First-principles data

[rev-vdW-DF2] rhombohedral GaFeCl6 [R3], freestanding sheet, 1 layer (remark: doubtful: the cells may be in different spin or electronic states, so their differences needn't come from the stated change): electron affinity = 6.92 eV
[GGA-PBEsol] Fe3CoPdNi [Cm], (010) surface, 7.2 Å film: density of states N(E) averaged over approximately EF ± 0.2 eV = 0.996 states/eV per atom, spin polarization near EF = -68.47 %, largest single-site spin moment (m_max) = 2.923 Bohr magnetons
[GGA-PBE] Pt2Ni, (0001) film, about 13 Å thick ({111} on the underlying cubic axes), with Ir for the outermost Pt: computed band-gap energy = 0.00 eV
[PET-OMat-S (machine-learned potential)] orthorhombic Al2GaScN4 [Pmm2]: G_VRH = 156.1 GPa, aggregate Young's modulus Y (VRH) = 377.5 GPa
[GGA-PBEsol] CuPt-ordered InGaSb2 [R3m], Sn substituting for In, 1 in 7 (remark: doubtful): ΔE_sub = 0.28 eV
[GGA-PBEsol] trigonal WMoCSi [P31m]: heat of formation = -0.11 eV atom⁻¹
[r²SCAN] Sn2Pb3SSe4 [Cm], In substituting for Pb (site 1 of 3), 11.1% In: a = 13.56 Å, b lattice parameter = 6.054 Å, cell parameter along the c axis = 9.566 Å, mean dopant–neighbour distance over the 6 closest atoms = 2.975 Å, per-atom volume change ΔV/V0 = -1.877 %
[GGA-PBEsol] ZrC, slab model of the (001) surface, about 12 Å thick, with Ti for the outermost Zr: computed band-gap energy = 0.00 eV
[r²SCAN] BaSn5 [P6/mmm]: a = 5.396 Å, cell parameter along the c axis = 7.229 Å, density ρ = 6.658 g/cm^3, mean distance to the closest neighbouring atom = 3.140 Å, closest atom–atom distance = 2.945 Å [expt.: a = 5.37, c = 7.097 Å (hexagonal, single crystal, 300 K, single-crystal X-ray diffraction)]
[PET-OMAD-S (machine-learned potential)] Nb2CN [R-3m], (11-20) surface, 6.3 Å film: γ_surf = 2.85 J m⁻²
[GGA-PBE] bixbyite In2O3 [Ia-3]: a = 10.30 Å [expt.: a = 10.1 Å (cubic, 300 K)]
[SevenNet-l3i5 (machine-learned potential)] cubic Co4NbTa [F-43m], neutral missing Nb atom (v_Nb), 24-atom cell, from the pure elements: E_f = 2.42 eV